| Crystal | Symmetry | System | measured | Method | Remark | Result |
|---|---|---|---|---|---|---|
| Sn2LaKO6 | I-42m, No. 121 | - | - | MACE-MPA-0 (machine-learned potential) | - | lowest zone-centre optic mode frequency (negative when imaginary) -111.3 cm^-1 |
| wurtzite-stannite CdCu2GeS4 | Pmn2_1, No. 31 | - | a = 7.705 Å (powder X-ray diffraction, on the paper's own axes), density = 4.6 g/cm³ (orthorhombic, calculated from X-ray cell) | HSE | - | lattice parameter a 7.736 Å; b-axis lattice constant 6.579 Å; lattice parameter c 6.316 Å; calculated density 4.549 g/cc; mean nearest-neighbour distance 2.290 Å; shortest S–neighbor distance in the first coordination shell 2.228 Å |
| Nb3Hf2N4 | P-3m1, No. 164 | - | - | r²SCAN | - | E_f -1.48 eV per atom |
| C4F4S3 | P-1, No. 2 | - | - | r2SCAN+D3(BJ) | - | bulk elastic modulus 9 GPa |
| Al5N2Sb3 | Cm, No. 8 | - | - | GGA-PBEsol | - | volume 19.4 A^3/atom |
| AuSr2AsO6 | C2/m, No. 12 | +1.5% biaxial strain in (010), no Poisson relaxation | - | HSE | - | mean nearest-neighbour distance 2.000 Å; shortest As–neighbor distance in the first coordination shell 1.775 Å; largest As–ligand distance in the first coordination shell 1.915 Å |
| TiSn2O4 | P4_2/mbc, No. 135 | uniaxially strained by +1.5% along [110] | unstrained TiSn2O4 (P42/mbc): band gap = 1.5 eV (powder, surface photovoltage spectroscopy) | DD-RSH-CAM | - | calculated band gap 2.34 eV |
| Mg2Hg3ZnS6 | P3m1 | - | - | PET-OMat-S (machine-learned potential) | - | elastic stiffness constant C44 16.88 GPa; Poisson's ratio (Hill) 0.344; longitudinal wave velocity of the polycrystalline aggregate 3.902 km/s; S-wave velocity of the polycrystalline material 1.901 km/s; Debye temperature ΘD from the average sound velocity 218.9 K |
| GaO | P4_12_12, No. 92 | - | - | HSE | - | calculated band gap 4.88 eV |
| X2-Y2SiO5 | C2/c | +0.5% biaxial strain in the (010) plane | Y2SiO5 (C2/c): a = 14.406, b = 6.728, c = 10.421 Å (diffraction, on the paper's own axes); unstrained Y2SiO5 (C2/c): density = 4.44 g/cm³ (single crystal, X-ray density, X-ray diffraction) | r²SCAN | - | lattice parameter a 14.51 Å; b-axis lattice constant 6.725 Å; lattice parameter c 10.48 Å; calculated density 4.389 g/cc; mean nearest-neighbour distance 1.849 Å; shortest Si–neighbor distance in the first coordination shell 1.619 Å |
| ordered Si0.5Sn0.5 | P3m1, No. 156 | - | - | HSE | - | Debye temperature ΘD from the average sound velocity 338.5 K |
| Mo2Ti3HfGe4 | Amm2, No. 38 | - | - | PET-OMat-S (machine-learned potential) | - | lowest zone-centre optic mode frequency (negative when imaginary) 91.96 cm^-1 |
| MnAl12 | Im-3 | +1.5% uniaxial strain along [111] | - | MACE-MPA-0 (machine-learned potential) | - | strain energy 1.291 meV atom⁻¹; applied uniaxial stress (σ > 0 for tension) 1.747 GPa |
| Pd7Pt3Fe2 | C2/m, No. 12 | +3.6% [010]/[100] shear strain | - | GGA-PBEsol | - | DOS near EF (about ±0.4 eV) 1.040 states/eV per atom; spin polarization near the Fermi level -22.50 %; maximum spin magnetic moment on a single atom 3.305 μ_B; strain energy 5.452 meV atom⁻¹; shear stress 3.387 GPa |
| NiCaCl6 | R-3, No. 148 | - | - | LDA | doubtful | mh* (harmonic average over directions) 5.206 mₑ |
| MnCoY2CSi2 | Cm, No. 8 | - | - | AM05 | - | DOS near EF (about ±0.2 eV) 0.469 states/eV per atom |
| GeSi3C3 | R3m | at 2.5 GPa | - | MS-B86bl | - | DOS near EF (about ±0.4 eV) 0.172 states/eV per atom |
| RbKH2I4 | I422 | +1.5% uniaxial strain along [100] | - | HSE | - | calculated minimum direct band gap 4.672 eV; strain energy 0.256 meV atom⁻¹; applied uniaxial stress (σ > 0 for tension) 0.156 GPa |
| Pd2Pt3Co2 | C2/m, No. 12 | FM state | - | r²SCAN | - | DOS near EF (about ±0.4 eV) 0.898 states/eV per atom; spin polarization near the Fermi level -46.65 %; maximum spin magnetic moment on a single atom 2.245 μ_B |
| h-RuZrP | P-62m, No. 189 | - | - | r²SCAN | doubtful: the average over energy may be far from the value at the Fermi level itself, and can even change the other way | DOS near EF (about ±0.2 eV) 0.611 states/eV per atom |
| In2B2As3Sb | Fmm2, No. 42 | - | - | r²SCAN | - | DOS near EF (about ±0.2 eV) 0.040 states/eV per atom |
| Al4As3Sb | R3m | -1% uniaxial strain along [0001] | - | GFN1-xTB (tight binding) | - | volume 22.5 A^3/atom |
| chalcopyrite GaCuS2 | - | -2.4% isotropic strain within the (110) plane | unstrained GaCuS2 (I-42d): volume = 18.72 Å³/atom (diffraction) | r²SCAN | - | volume 18.0 A^3/atom |
| Hg4CdZnS2Se4 | Cm, No. 8 | +4.5% biaxial strain in (100), no Poisson relaxation | - | HSE | - | calculated band gap 0.41 eV |
| TiMgO3 | Cmcm, No. 63 | - | TiMgO3 (R-3): formation enthalpy = -1570 kJ/mol (298 K, Kubaschewski's thermochemical tables) | WC | doubtful: it includes the strain energy of another functional's geometry | E_f -3.04 eV per atom |
| C12H16Cl4N2O6Pt | P-1, No. 2 | under an applied pressure of 4 GPa | - | rVV10 | - | lowest zone-centre optic mode frequency (negative when imaginary) 56.21 cm^-1 |
| C13P2 | R-3m, No. 166 | - | - | r²SCAN | - | calculated density 3.383 g/cc; mean nearest-neighbour distance 1.561 Å; lattice parameter a 5.258 Å; lattice parameter c 13.41 Å; first-shell ⟨d⟩ at the C site 1.930 Å |
| MoTi5 | P-3m1, No. 164 | - | - | r2SCAN+SOC | - | volume 16.6 A^3/atom |
| Sn3CdMg2O6 | Cm, No. 8 | - | - | MGGAC | - | mh* (harmonic average over directions) 0.876 mₑ |
| AlInO3 | R3c, No. 161 | -1% isotropic strain within the (0001) plane | - | HSE | - | average electron effective mass 0.32 mₑ |
| ordered Ta0.1Nb0.9 | P4/mmm, No. 123 | +1% isotropic strain within the (001) plane | - | MACE-MPA-0 (machine-learned potential) | - | strain energy 2.457 meV atom⁻¹; average in-plane stress (tensile positive) 2.112 GPa |
| PtBaTeS6 | P312, No. 149 | - | - | rMGGAC | - | mh* (harmonic average over directions) 1.670 mₑ |